{"compound": "lutetium copper oxide LuCuO2", "space_group": "R-3m", "system": "+2% biaxial strain in the (10-10) plane", "method": "r²SCAN", "remark": "without LO-TO splitting", "highest optical phonon frequency at Γ [cm⁻¹]": 657}
{"compound": "Hg2Zn3SSe4", "space_group": "R3m", "system": "+2.4% biaxial strain in the (11-20) plane", "method": "Stillinger-Weber (force field)", "lowest optical phonon frequency at Γ (imaginary shown as negative) [cm⁻¹]": 33.72}
{"compound": "magnesium indium niobium oxide Mg2InNbO6", "space_group": "R3", "method": "HISS", "theoretical minimum direct energy gap [eV]": 6.063, "harmonic average of the effective mass of holes over crystal directions [mₑ]": 1.660}
{"compound": "SnAlNaTeSe3", "space_group": "P1", "method": "r²SCAN", "avg. distance from Te to its 2 NNs [angstrom]": 2.693}
{"compound": "Cd7S4Se3", "space_group": "R3m", "method": "r²SCAN+D4", "atomic volume [Å3/atom]": 27}
{"compound": "vacancy-ordered double perovskite WRb2Cl6", "space_group": "Fm-3m", "method": "vdW-DF-cx", "electronic density of states near the Fermi level (within about 0.2 eV) [states/eV per atom]": 1.185}
{"compound": "RbIrS2", "space_group": "R-3m", "method": "LDA+SOC", "harmonic average of the effective mass of holes over crystal directions [mₑ]": 0.907}
{"compound": "Rb3ScAl2Sb3H3", "space_group": "R3", "method": "PBEsol", "theoretical band-gap energy [eV]": 1.6}
{"compound": "strontium nickel arsenide SrNi2As2", "space_group": "I4/mmm", "method": "PBEsol", "atomic volume [Å3/atom]": 17}
{"compound": "Ruddlesden-Popper TiSr2O4", "system": "+1.5% shear strain between [001] and [110]", "method": "r²SCAN", "theoretical band-gap energy [eV]": 2.4, "measured": "unstrained TiSr2O4 (K2MgF4-type layered perovskite, I4/mmm): band gap 3.46 eV (powder, diffuse reflectance spectroscopy)"}
{"compound": "Ag2InGaSe4", "space_group": "I-42m", "method": "r²SCAN", "theoretical density [g/cm3]": 5.634, "mean NN distance [angstrom]": 2.509, "lattice parameter a [angstrom]": 5.789, "unit-cell edge length c [angstrom]": 12.60, "avg. NN distance at the Se site (4 neighbors) [angstrom]": 2.585}
{"compound": "LaRhF6", "space_group": "R-3", "method": "SevenNet-0 (machine-learned potential)", "second-order elastic constant C44 [GPa]": 21.11, "Poisson's ratio from the Hill-averaged bulk and shear moduli": 0.159, "aggregate compressional wave velocity V_P [km s⁻¹]": 2.662, "transverse acoustic velocity v_T in polycrystalline form [km s⁻¹]": 1.695, "Θ_D (elastic) [K]": 216.4}